According to rev-vdW-DF2, L12 ZrRh3 has a formation energy from the elements of -0.7 eV atom⁻¹. At the RPBE level, alpha-Mg3Bi2 (P-3m1) shows a formation energy from the elements of -0.2 eV atom⁻¹. When it is measured, the formation enthalpy is -36.5 kcal/mol, or -0.317 eV/atom. According to vdW-DF3-opt2, FeSi-type MnSi has a formation energy from the elements of -0.5 eV atom⁻¹. In experiments on MnSi (P213), the formation enthalpy is -60 kJ/mol, or -0.311 eV/atom. At the MS2 level, β-MgMoO4 shows a formation energy from the elements of -2.3 eV atom⁻¹. In the lab, it shows a formation enthalpy of -1400.4 kJ/mol (monoclinic, 298 K). According to OFR2, 1T-GeI2 has a formation energy from the elements of -0.3 eV atom⁻¹. Experiment gives GeI2 (P-3m1) a formation enthalpy of -77.83 kJ/mol (powder, 298 K, solution calorimetry). At the DFT (PBEsol) level, lawrencite (FeCl2) (R-3m) shows a formation energy from the elements of -0.7 eV atom⁻¹. Measurements on it find a formation enthalpy of -341.8 kJ/mol (298 K, review of thermochemical data). At the LAK level, Cd1 Mo1 O6 Te1 (No. 113) shows a formation energy from the elements of -1.8 eV atom⁻¹. According to HSE06+D3, epsilon-Cu3Sn (Cmcm) has a formation energy from the elements of -0.1 eV atom⁻¹. When Cu3Sn (phase not stated) is measured, the formation enthalpy is -8 kcal/mol (298 K). According to BLYP, layered LiCoO2 (R-3m) has a formation energy from the elements of -1.6 eV atom⁻¹. When it is measured, the formation enthalpy is -679.6 kJ/mol, or -1.761 eV/atom (powder, 300 K). According to HSEsol, anatase (TiO2) has a formation energy from the elements of -3.3 eV atom⁻¹. Experimentally, it has a formation enthalpy of -939.7 kJ/mol, or -3.246 eV/atom (anatase, 298 K). According to LAK, Cd2 Eu1 P2 (No. 164) has a formation energy from the elements of -0.7 eV atom⁻¹. At the rVV10 level, C15 HoIr2 shows a formation energy from the elements of -0.8 eV atom⁻¹.